We ran HSE06 on an ultrathin sheet of tin monosulfide (Cmc21, no. 36) (thickness 1 layer) and found that its calculated smallest valence-to-conduction band gap at the same k-point is 2.340 eV. Experimentally, bulk SnS (alpha-SnS, orthorhombic Pnma) has a smallest direct gap of 1.3 eV (single crystal, 300 K, spectroscopic ellipsometry).
We ran PBEsol on a neutral Mn vacancy defect in Ta-Mn-Ga compound TaMn2Ga (Fm-3m, no. 225) (32-atom supercell) and found that its avg. 1NN radial relaxation around the defect (+ outward, − inward) is -0.067 Å and its largest atomic shift in the host crystal is 0.072 Å.
We ran PBEsol on Ag on the In site in Ir-In-Al compound Ir3InAl2 (P4/mmm, no. 123) (1/4 substitution) and found that its DOS within ~0.4 eV of E_F is 0.278 states/eV per atom.
We ran HSE06 on the (110) Ba4PbAt4 surface (C2/m, no. 12) (9.6 Å thick film) and found that its avg. NN distance r_NN is 3.407 Å, its film thickness measured between the outermost atomic centers is 9.556 Å and its minimum atomic pair distance r_min is 3.226 Å.
When an ultrathin sheet of In2Sb4Se4Te5 (Cm, no. 8) (2-layer) is calculated with MGGAC (remark: doubtful), the ionization energy is 5.59 eV.
When RhAsSe (P213, no. 198) is calculated with PBEsol, the bulk modulus is 152 GPa.
When Ge on the As site in rubidium sodium arsenide (Rb2NaAs) (P63/mmc, no. 194) (1/8 substitution) is calculated with r²SCAN, the net spin magnetic moment per cell is 1.007 μ_B.
When Sb on the Te site in HfSTe (P-3m1, no. 164) (1/8 substitution) is calculated with r²SCAN (remark: doubtful: it includes the strain energy of another functional's geometry), the substitution energy is 1.46 eV.
We ran r²SCAN on a (100)-oriented surface of Mg-Y-Al compound MgYAl4 (Immm, no. 71) (11.2 Å thick film) and found that its surface formation energy is 1.16 J/m².
When Sb on the S site (3-fold site) in lanthanum copper sulfide (LaCuS2) (P21/c, no. 14) (1/16 substitution) is calculated with PET-OMat-S (machine-learned potential), the substitution energy is 2.24 eV.
When barium silver oxide (Ba2AgO4) (I4/mmm, no. 139) is calculated with PBEsol, the bulk modulus is 103 GPa.
When a (110)-oriented surface of La-Y-Ga compound LaYGa2 (P4/mmm, no. 123) (20.5 Å thick film) is calculated with r2SCAN+SOC, the calculated electronic band gap is 0.00 eV.
We ran HISS on a (101)-oriented surface of V-Ru-Ni compound V4Ru4Ni5 (I4/m, no. 87) (10.4 Å thick film) and found that its calculated electronic band gap is 0.00 eV.
We ran PBEsol on KGeVCl6 (P312, no. 149) and found that its bulk modulus is 18 GPa.
When ruthenium silver oxide (RuAgO4) (C2/c, no. 15) is calculated with r²SCAN, the DOS within ~0.4 eV of E_F is 0.508 states/eV per atom.
When AgHS (Aem2) is calculated with rev-vdW-DF2 (remark: doubtful), the hole effective mass (harmonic mean over directions) is 0.494 m₀.